Computed values

crystal; symmetry; system; method; remark; computed min. direct gap [eV]; experiment
Y2ScInN4; R3m; at a pressure of 8 GPa; PBE; -; 1.448; -
Sn2GeSiO8; C2/m; -; HSE06@PBE; -; 2.891; -
YGa2AlN4; P2/m; same cell size and shape as YSc2AlN4; r2SCAN+rVV10; -; 1.239; -
MnF2; P42/mnm; on the lattice of NiF2; r2SCAN; -; 3.105; unstrained MnF2 (rutile, P42/mnm): band gap = 9.0 eV
MgZn3O4; Pm; at a pressure of 6 GPa; HSE06@PBE; -; 3.132; MgZn3O4 (alloy, P63mc): band gap = 3.83 eV (film, optical absorption)
Cs6OCl4; R-3c; +2% biaxial strain parallel to (0001); LAK; -; 1.909; -
GaAl2B2As5; Imm2; -; PBEsol; -; 0.260; -
LaNbO4; P2/c; same cell size and shape as YNbO4; PBE; -; 3.746; unstrained LaNbO4 (monoclinic fergusonite, C2/c): band gap = 4.35 eV (powder, UV-vis diffuse reflectance)
wurtzite BP; -; -; HSE06+D3(BJ); -; 3.643; BP (F-43m): smallest direct gap = 4.25 eV (film, photo- and electroreflectance)
ZrOSe; P4/nmm; -; HSEsol; -; 1.194; -
Y2O2Te; I4/mmm; -1% biaxial strain parallel to (001); HSE06@PBE; -; 3.194; -
Sc2InGaSiO8; Cm; -; PBEsol; -; 3.128; -
BaSrHf2O6; Cmmm; -; PBEsol; -; 3.740; -
LaYAl2O6; Imm2; [001]–[100] shear strain: +3.6%; HSE06@PBE; -; 6.140; -
MoSeTe; P6_3mc; -; GW (G0W0@LDA); doubtful; 1.381; -
HfGeTi2O8; Pmm2; -1% biaxial strain parallel to (001); HSE06; -; 4.128; -